- B3NP2 [Imm2], +1% biaxial strain in the (100) plane: HSE06@PBE computed energy band gap 1.4 eV
- A15 Nb3Sb, -1.6% uniaxial strain along [001]: PET-OMat-S (machine-learned potential) strain energy E_s 2.436 meV atom⁻¹, stress along the uniaxial loading direction (positive for tension) -2.773 GPa
- In4AuSb5 [Cm]: PET-OMat-S (machine-learned potential) B_0 39 GPa
- rock-salt BaSe: AM05 mean atomic volume 36 Å³/atom [measured: volume = 35.94 Å³/atom (diffraction)]